Computed values

We ran HSE on triclinic RaHf3V8O24 (P-1) and found that its ρ_calc is 4.98 g/cm³ and its energy above the lowest-energy combination of other phases is 64 meV/atom.
When AgGePH3Br3 (R3m) is calculated with HSE, the E_f is -0.37 eV atom⁻¹.
When rhombohedral KScO2 (R-3m) is calculated with r2SCAN+rVV10, the shear modulus is 72 GPa and the Young's modulus E is 178 GPa.
When B2O3 (Cmc21) is measured, the density is 3.11 g/cm³ (B2O3-II). We ran HSEsol on β-B2O3 and found that its calculated E_g^dir is 10.88 eV, its ρ_calc is 3.16 g/cm³ and its energy above the lowest-energy combination of other phases is -1827 meV/atom.
We ran r2SCAN+rVV10 on CaPbTe2 (I41/amd) and found that its E_f is -1.20 eV atom⁻¹.
In the lab, AgRhO2 (R-3m) shows a band gap of 1.7 eV (powder, diffuse reflectance). We ran HSE on delafossite AgRhO2 (R-3m) and found that its calculated E_g^dir is 2.46 eV and its calculated band gap with SOC is 2.12 eV.
We ran r2SCAN+rVV10, against HSE06's band edges on hydrogen in an interstitial position in triclinic Te17Se12 (P1) and found that its defect formation energy of interstitial hydrogen in the +1 charge state for E_F at the top of the valence band is 0.64 eV.
We ran r2SCAN+U on tetragonal Al2VO4 (P-4m2) and found that its largest local moment is 2.09 μ_B, its μ_0M_s is 0.00 T and its energy by which FM order is favored over the best competing order is -329 meV per magnetic atom.
As measured, InAs0.6P0.4 (alloy, F-43m) has a band gap of 0.79 eV (film, 77 K, photoluminescence). When orthorhombic ordered InAs0.6P0.4 (Cmc2_1) is calculated with HSE, the calculated bandgap energy is 0.80 eV.
We ran r²SCAN on hydrogen in an interstitial position in orthorhombic CrB4 (Pnnm) and found that its E_bind (single H interstitial) is -1.73 eV, its relaxation volume of one H interstitial is 2.5 Å³ and its change in total cell magnetisation on addition of one hydrogen atom is 0.00 μ_B.
We ran r2SCAN+rVV10 on orthorhombic YCdScTe4 (Imma) and found that its bulk modulus B is 48 GPa.
When monoclinic SrCa2GeS4 (Cm) (start: r²SCAN) is calculated with G0W0@r2SCAN, the lowest direct r2SCAN+G0W0 bandgap is 2.32 eV and the smallest vertical gap minus band gap by single-shot GW on r2SCAN orbitals is 0.00 eV.